[HSE12s+SOC] orthorhombic Mo3 Nb1 W2(010) slab (space group Cmmm, #65), thickness t = 9.5 Å: calculated band gap = 0.00 eV
[r2SCAN] rhombohedral Cu1 Ni1 Sn6(112̄0) slab (space group R3̄, #148), thickness t = 9.3 Å: electron work function = 4.38 eV
[PBEsol] Ga2Al2B2AsP5 (space group C2) (remark: doubtful: it relaxed to a cell whose proportions differ from the given one's by over 8%): calculated band gap = 0.54 eV
[HSE06] rhombohedral ordered ZnS₀.₂₅Se₀.₅Te₀.₂₅(112̄0) slab (space group R3m, #160), thickness t = 4.0 Å: surface energy = 0.22 J m⁻²
[HSE06] orthorhombic Bi2 La1 Sb2(110) slab (space group Cmcm, #63), thickness t = 8.8 Å (remark: doubtful: it includes the strain energy of another functional's geometry): surface energy = 0.47 J m⁻²
[r2SCAN] hexagonal C1 Hf1 Te1 Zr1 (space group P6₃mc, #186), I_{Te} center, 1 out of 8: density of states N(E) averaged over approximately E_F ± 0.4 eV = 0.283 states/eV per atom
[HSE06+D3(BJ)] rhombohedral bismuth iodide: bulk elastic modulus = 15 GPa; vs lab value: bulk modulus 14 GPa (trigonal layered R-3, synchrotron XRD in diamond anvil cell)
[PBEsol] Hf3TiPd2 (space group P4mm): density of states N(E) averaged over approximately E_F ± 0.2 eV = 0.621 states/eV per atom, VRH shear modulus G = 60.90 GPa, E_VRH = 160.8 GPa, elastic stiffness constant C11 = 234.4 GPa, elastic stiffness constant C12 = 96.84 GPa, elastic stiffness constant C13 = 127.3 GPa